Computed values

Task: estimate the HSE06 result for Ti₂Cr₂C₃N (R-3m).
Answer: volume per atom 8.8 A^3/atom

Q: What does r2SCAN give for KCdFBrCl (P1)?
A: The volume per atom is 27.2 A^3/atom.

Q: What does PET-MAD-S 1.6 (machine-learned potential) give for K₅AgO₂Po (P4/mmm)?
A: The volume per atom is 30.2 A^3/atom.

Q: What does PBEsol give for Au₃Cu₂ (R-3m)?
A: The volume per atom is 15.1 A^3/atom.

Q: What does PBEsol give for Sn₂Nb₂O₇ (C2/m)?
A: The volume per atom is 13.9 A^3/atom.

Q: What does r2SCAN give for Y₂N₃ (P-3m1)?
A: The volume per atom is 14.4 A^3/atom.

Q: What does r2SCAN give for Na₄MgSi₂Se₆ (C2) (-2% uniaxial strain parallel to [100])?
A: The volume per atom is 23.2 A^3/atom.

Task: estimate the PET-OMat-S (machine-learned potential) result for Y₂HgAl (P4/mmm).
Answer: volume per atom 24.7 A^3/atom

Q: What does HSE06 give for Na₃SbF₆ (R3)?
A: The volume per atom is 14.6 A^3/atom.

Q: What does r2SCAN+D3(BJ) give for 1T-WSe₂?
A: The volume per atom is 20.6 A^3/atom.
In experiments on WSe2 (P63/mmc), the volume is 20.26 Å³/atom (diffraction).

Q: What does MACE-MPA-0 (machine-learned potential) give for ScU₃Cu₈Si₈ (I4mm) (+1.5% (001) biaxial strain)?
A: The volume per atom is 15.7 A^3/atom.

Task: estimate the LDA result for K₂InBiI₆ (R3).
Answer: volume per atom 42.5 A^3/atom

Task: estimate the BEEF-vdW result for Co3Ru2 (P4/mmm) (remark: doubtful).
Answer: volume per atom 12.1 A^3/atom

Q: What does PBEsol give for Na6AsPS8 (Pm) (-2% uniaxial strain along [001])?
A: The volume per atom is 26.1 A^3/atom.

Task: estimate the PBEsol result for BaBi₂N₂ (I4/mmm).
Answer: volume per atom 21.7 A^3/atom

Task: estimate the PBEsol result for Ba₂UP₂O₁₀ (C2/m) (+2.25% (100) biaxial strain).
Answer: volume per atom 15.9 A^3/atom
Experimentally, unstrained Ba2UP2O10 (C2/m) has a volume of 15.35 Å³/atom (293 K, diffraction).

Task: estimate the PBEsol+SOC result for UCo₄Sn (F-43m) (+1.5% uniaxial strain parallel to [111]).
Answer: volume per atom 13.5 A^3/atom

Q: What does PET-OMat-S (machine-learned potential) give for FePtSe₄ (P2₁/c)?
A: The volume per atom is 18.2 A^3/atom.

Task: estimate the PET-OMat-S (machine-learned potential) result for Cu₂SnBi (P-6m2).
Answer: volume per atom 20.6 A^3/atom

Q: What does PET-MAD-S 1.6 (machine-learned potential) give for Ba₆MgPbO₂ (Fm-3m)?
A: The volume per atom is 33.5 A^3/atom.

Task: estimate the r2SCAN+rVV10 result for Si₂C₃ (Imm2) (under an applied pressure of 1 GPa).
Answer: volume per atom 10.2 A^3/atom

Q: What does MACE-MPA-0 (machine-learned potential) give for Zr5Al3 (I4/mcm) (-2.25% uniaxial strain along [001])?
A: The volume per atom is 20.3 A^3/atom.

Task: estimate the r2SCAN+rVV10 result for CuAu-ordered Ga₂PAs (P-4m2) (-1% (001) biaxial strain).
Answer: volume per atom 21.1 A^3/atom

Q: What does r2SCAN give for Be4FeSi (F-43m)?
A: The volume per atom is 8.2 A^3/atom.